DFT results

DFT (PBEsol) gives tetragonal HfTiNbPd in No. 99 a C13 of 118.0 GPa, a C33 of 219.6 GPa, a C44 of 68.00 GPa, a Drude ħω_p (rms average over x, y and z) of 4.874 eV, an in-plane Drude plasma frequency of 5.241 eV and an orientation-averaged ρλ product of 9.814 10⁻¹⁶ Ω m². GFN1-xTB (tight binding) predicts that tetragonal Ag2SeI4 in No. 87 has a C13 of 10.50 GPa, a C33 of 36.94 GPa, a C44 of 4.35 GPa, a ν (Hill average) of 0.268, an isotropic aggregate VP of 1.959 km/s and a S-wave velocity of the polycrystalline material of 1.103 km/s. DFT-LDA predicts that ZnIn2Se4 in P-42m has a C13 of 39.97 GPa, a C33 of 64.42 GPa, a C44 of 32.49 GPa, a ν (Hill average) of 0.300, an isotropic aggregate VP of 3.683 km/s and a S-wave velocity of the polycrystalline material of 1.968 km/s. DFT (PBEsol) gives hexagonal FrLuO2 in No. 194 a C13 of 35.36 GPa, a C33 of 165.6 GPa, a C44 of 23.37 GPa, a ν (Hill average) of 0.283, an isotropic aggregate VP of 3.929 km/s and a S-wave velocity of the polycrystalline material of 2.161 km/s. HSE06 hybrid DFT gives VGaRu2 in P4/mmm a C13 of 175.0 GPa, a C33 of 462.7 GPa, a C44 of 146.4 GPa, a ν (Hill average) of 0.277, an isotropic aggregate VP of 6.694 km/s and a S-wave velocity of the polycrystalline material of 3.716 km/s. DFT (PBEsol) gives rhombohedral In2Al2P3Sb in No. 160 a C13 of 36.85 GPa, a C33 of 128.3 GPa, a C44 of 28.55 GPa, a ν (Hill average) of 0.285, a Vickers hardness HV from an empirical formula of 5.029 GPa and an isotropic aggregate VP of 5.166 km/s. DFT (PBEsol) gives ScInN2 in R-3m a C13 of 100.7 GPa, a C33 of 374.2 GPa, a C44 of 103.9 GPa, a ν (Hill average) of 0.244, an isotropic aggregate VP of 7.381 km/s and a S-wave velocity of the polycrystalline material of 4.295 km/s. DFT (PBEsol) gives tetragonal MoIr2Al in No. 123 a C13 of 201.2 GPa, a C33 of 428.7 GPa, a C44 of 200.6 GPa, a ν (Hill average) of 0.251, an isotropic aggregate VP of 5.872 km/s and a S-wave velocity of the polycrystalline material of 3.384 km/s. DFT (PBEsol) gives AuCu2Zn in I-4m2 a C13 of 141.4 GPa, a C33 of 187.5 GPa, a C44 of 59.43 GPa, a Drude ħω_p (rms average over x, y and z) of 8.526 eV, an in-plane Drude plasma frequency of 8.221 eV and a Drude plasma energy ħω_p along the c axis of 9.106 eV. optPBE-vdW predicts that Rb2Mg2AsSb in P4mm has a C13 of 13.70 GPa, a C33 of 34.70 GPa, a C44 of 10.30 GPa, a ν (Hill average) of 0.241, an isotropic aggregate VP of 3.470 km/s and a S-wave velocity of the polycrystalline material of 2.027 km/s. DFT (PBEsol) gives hexagonal TiSe (titanium monoselenide) in No. 187 a C13 of 90.08 GPa, a C33 of 285.8 GPa, a C44 of 135.1 GPa, a ν (Hill average) of 0.216, an isotropic aggregate VP of 6.263 km/s and a S-wave velocity of the polycrystalline material of 3.768 km/s. HSE06 hybrid DFT gives tetragonal HfZn2Ge in No. 123 a C13 of 68.28 GPa, a C33 of 154.0 GPa, a C44 of 62.76 GPa, a ν (Hill average) of 0.266, an isotropic aggregate VP of 4.408 km/s and a S-wave velocity of the polycrystalline material of 2.488 km/s. DFT (PBEsol) gives tetragonal Zn5S4Te in No. 119 a C13 of 57.87 GPa, a C33 of 94.64 GPa, a C44 of 41.59 GPa, a ν (Hill average) of 0.308, an isotropic aggregate VP of 4.934 km/s and a S-wave velocity of the polycrystalline material of 2.599 km/s. r2SCAN meta-GGA gives tetragonal CuO (cupric oxide) in No. 131 a C13 of 140.0 GPa, a C33 of 381.5 GPa, a C44 of 7.67 GPa and a ν (Hill average) of 0.436. In the lab, CuO (C2/c) shows a Poisson's ratio of 0.31 (polycrystal, measured elastic data extrapolated to full density). DFT (PBEsol) gives rhombohedral ZnHgSi2O6 in No. 146 a C13 of 114.9 GPa, a C33 of 398.1 GPa, a C44 of 94.55 GPa, a ν (Hill average) of 0.278, an isotropic aggregate VP of 7.219 km/s and a S-wave velocity of the polycrystalline material of 4.006 km/s. DFT-LDA predicts that Cu2ZnI4 in I-42m has a C13 of 22.97 GPa, a C33 of 39.10 GPa, a C44 of 20.13 GPa, a ν (Hill average) of 0.287, an isotropic aggregate VP of 2.879 km/s and a S-wave velocity of the polycrystalline material of 1.573 km/s. DFT (PBEsol) gives trigonal Cs2NaRhCl6 in No. 164 a C13 of 0.61 GPa, a C33 of 18.72 GPa, a C44 of 3.77 GPa, a ν (Hill average) of 0.212, an isotropic aggregate VP of 2.247 km/s and a S-wave velocity of the polycrystalline material of 1.359 km/s. DFT (PBEsol) gives trigonal MgCd3SeTe3 in No. 156 a C13 of 29.30 GPa, a C33 of 68.48 GPa, a C44 of 10.85 GPa, a ν (Hill average) of 0.359, an isotropic aggregate VP of 3.345 km/s and a S-wave velocity of the polycrystalline material of 1.569 km/s. DFT (PBEsol) gives CsPbIrH6 in P3m1 a C13 of 8.57 GPa, a C33 of 26.98 GPa, a C44 of 7.46 GPa, a ν (Hill average) of 0.277, an isotropic aggregate VP of 2.301 km/s and a S-wave velocity of the polycrystalline material of 1.279 km/s. DFT (PBEsol) predicts that MoCuNi2 in I4/mmm has a C13 of 217.1 GPa, a C33 of 298.7 GPa, a C44 of 131.9 GPa, a Drude ħω_p (rms average over x, y and z) of 3.506 eV, an in-plane Drude plasma frequency of 3.685 eV and an orientation-averaged ρλ product of 9.360 10⁻¹⁶ Ω m². DFT (PBEsol) gives VPdAl2 in P4/mmm a C13 of 141.0 GPa, a C33 of 184.5 GPa, a C44 of 105.7 GPa, a Drude ħω_p (rms average over x, y and z) of 4.121 eV, an in-plane Drude plasma frequency of 4.029 eV and a Drude plasma energy ħω_p along the c axis of 4.298 eV. r2SCAN meta-GGA predicts that ScAgSe2 in P-421m has a C13 of 52.47 GPa, a C33 of 92.72 GPa, a C44 of 35.28 GPa, a ν (Hill average) of 0.301, an isotropic aggregate VP of 4.233 km/s and a S-wave velocity of the polycrystalline material of 2.257 km/s. HSE06 hybrid DFT predicts that trigonal InAlBP3 in No. 156 has a C13 of 52.05 GPa, a C33 of 235.2 GPa, a C44 of 44.89 GPa, a ν (Hill average) of 0.268, a Vickers hardness HV from an empirical formula of 7.529 GPa and an isotropic aggregate VP of 6.644 km/s. DFT (PBEsol) predicts that tetragonal HfAg2Au in No. 139 has a C13 of 128.5 GPa, a C33 of 171.3 GPa, a C44 of 74.71 GPa, a ν (Hill average) of 0.364, an isotropic aggregate VP of 3.852 km/s and a S-wave velocity of the polycrystalline material of 1.781 km/s. N12 predicts that hexagonal Li2Be2PAs in No. 187 has a C13 of 18.59 GPa, a C33 of 40.17 GPa, a C44 of 29.38 GPa, a ν (Hill average) of 0.175, an isotropic aggregate VP of 6.478 km/s and a S-wave velocity of the polycrystalline material of 4.066 km/s. DFT (PBEsol) gives tetragonal V2Co3 in No. 139 a C13 of 182.4 GPa, a C33 of 375.8 GPa, a C44 of 114.6 GPa, a maximum spin magnetic moment on a single atom of 1.125 Bohr magnetons, a ν (Hill average) of 0.336 and an isotropic aggregate VP of 6.530 km/s. DFT (PBEsol) predicts that tetragonal Al2CTe in No. 115 has a C13 of 67.44 GPa, a C33 of 141.1 GPa, a C44 of 46.12 GPa, a ν (Hill average) of 0.315, an isotropic aggregate VP of 5.795 km/s and a S-wave velocity of the polycrystalline material of 3.011 km/s. r2SCAN meta-GGA gives RuIrGa2 in P4/mmm a C13 of 167.2 GPa, a C33 of 374.6 GPa, a C44 of 107.0 GPa, a Drude ħω_p (rms average over x, y and z) of 6.534 eV, an in-plane Drude plasma frequency of 6.565 eV and a Drude plasma energy ħω_p along the c axis of 6.471 eV. SOGGA11 predicts that tetragonal CaRuAl2 in No. 123 has a C13 of 37.03 GPa, a C33 of 103.4 GPa, a C44 of 51.39 GPa, a ν (Hill average) of 0.205, an isotropic aggregate VP of 5.780 km/s and a S-wave velocity of the polycrystalline material of 3.520 km/s. HSE06 hybrid DFT predicts that rhombohedral Sc2PC in No. 166 has a C13 of 65.63 GPa, a C33 of 245.7 GPa, a C44 of 81.57 GPa, a ν (Hill average) of 0.277, an isotropic aggregate VP of 7.721 km/s and a S-wave velocity of the polycrystalline material of 4.288 km/s. DFT (PBEsol) predicts that trigonal Ga5AlPAs5 in No. 156 has a C13 of 31.36 GPa, a C33 of 158.3 GPa, a C44 of 34.80 GPa, a ν (Hill average) of 0.251, a Vickers hardness HV from an empirical formula of 6.502 GPa and an isotropic aggregate VP of 5.159 km/s. DFT (PBEsol) gives tetragonal MgNbCo2 in No. 123 a C13 of 78.20 GPa, a C33 of 144.1 GPa, a C44 of 63.07 GPa, a maximum spin magnetic moment on a single atom of 0.378 Bohr magnetons, a ν (Hill average) of 0.292 and an isotropic aggregate VP of 5.423 km/s.